Simulation summary

| crystal | space group | system | expt. | theory | remark | result |
|---|---|---|---|---|---|---|
| CdI2-type cobalt(IV) oxide | - | isolated sheet, 5 layers | - | LDA (VWN) | - | density of states within about 0.2 eV of the Fermi level 0.846 states/eV per atom; spin polarisation near the Fermi level -57.38 %; largest spin moment on one atom 0.713 μB |
| iron diarsenide | - | (100)-oriented film, about 10 Å thick, with P for the outermost As | - | DFT-LDA | - | density of states within about 0.2 eV of the Fermi level 0.514 states/eV per atom |
| Cu2O | Pn-3m | (111) surface, 12.2 Å film | ionisation energy = 5.54 eV (cuprite, simple cubic, (111) face, 300 K, photoemission with 6 eV laser light) | PBE+D3 | - | ionization potential 4.74 eV |
| PtTe2 | P-3m1 | neutral Te-on-Pt antisite, 27-atom cell, Te-rich | - | DFT (PBE) | doubtful: it includes the strain energy of another functional's geometry | formation energy 1.18 eV |
| WMoS3Se | R3m | Br substituting for Se, under -1.5% of biaxial strain in the (0001) plane (on the ordered crystal's own axes), 1 in 4 | - | SevenNet-l3i5 (machine-learned potential) | doubtful: it includes the strain energy of another functional's geometry | substitution energy 0.65 eV |
| gallium aluminum arsenide GaAl$_2$As$_3$ | I-4m2 | (100) slab, 6.0 Å film | - | DFT (PBEsol) | - | electron affinity 5.05 eV |
| LaSi2TaO8 | I-4m2 | (100) surface, 10.3 Å film | - | DFT (PBE) | - | ionization potential 6.92 eV |
| hafnium zirconium selenide Hf$_4$ZrSe$_{10}$ | C2/m | isolated sheet, 1 layer | - | rev-vdW-DF2 | - | computed band gap 0.48 eV |
| Si$_5$C(100) surface | Imm2 | 7.1 Å film | - | DFT (PBE) | - | work function 4.92 eV |
| alpha-cristobalite silicon dioxide(001) surface | P4$_1$2$_1$2 | 7.1 Å film | bulk SiO2 (phase not stated): band gap = 9.0 eV (300 K) | DFT (PBE) | - | computed band gap 3.52 eV |
| AlB3N4 | P-43m | - | - | DFT (PBEsol) | - | computed band gap 3.43 eV |
| Zn$_6$SSe$_3$Te$_2$ | P3m1 | neutral V$_{\mathrm{Te}}$ (site 2 of 2), 36-atom cell | - | HSE06@PBE | - | computed widest gap near the Fermi level 1.379 eV; computed gap between filled and empty levels 1.379 eV |
| delafossite CuGaO2 | R-3m | (11-20) surface, 7.4 Å film | - | DFT (PBEsol) | - | electron affinity 4.09 eV |
| Cd$_2$SSe(11-20) surface | R3m | 8.4 Å film | - | AM05 | - | electron affinity 4.18 eV |
| willemite-II Si3N4 | I-43d | neutral N vacancy, 28-atom cell, Si-rich | - | DFT-LDA | doubtful: it includes the strain energy of another functional's geometry | formation energy 3.51 eV |
| zirconium titanium silicide ZrTiSi$_4$ | Amm2 | Al$_{\mathrm{Si}}$ (site 4 of 4), 1 in 20 | - | DFT (PBEsol) | - | lattice constant a 3.612 Å; lattice constant b 3.609 Å; lattice constant c 13.99 Å; mean distance from the doped site to its 10 nearest neighbours 2.744 Å; change in volume per atom 0.449 % |
| erbium orthotantalate | I-4m2 | - | - | DFT (PBEsol) | - | magnetic moment 0.50 μB/atom |
| vanadium niobium oxide VNbO$_4$ | I-4m2 | - | - | DFT (PBEsol) | - | volume 11.9 Å³/atom |
| rutile titania(110) surface | P4$_2$/mnm | 16.2 Å film | ionisation energy = 8.2 eV ((110) face) | DFT (r2SCAN) | - | ionization potential 7.60 eV |
| Pd-Au compound PdAu | P2/m | - | - | DFT (PBE) | doubtful | density of states within about 0.2 eV of the Fermi level 0.689 states/eV per atom |
| WZ aluminium arsenide(10-10) surface | - | 10.4 Å film | bulk AlAs (cubic, F-43m): band gap = 2.16 eV (indirect) | revPBE | - | computed band gap 1.63 eV |
| dicesium trisulfide(100) surface | Cmc2$_1$ | 7.8 Å film | - | vdW-DF-C09 | doubtful: it includes the strain energy of another functional's geometry | surface energy 0.33 J/m2 |
| cadmium mercury sulfide CdHgS$_2$ | R3m | neutral V$_{\mathrm{Cd}}$, 28-atom cell | - | DFT (PBEsol) | doubtful | net spin moment of the cell 0.204 μB; largest spin moment on one atom 0.020 μB |
| PdTeSe(010) surface | C2/m | 7.9 Å film | - | RPBE | - | work function 4.74 eV |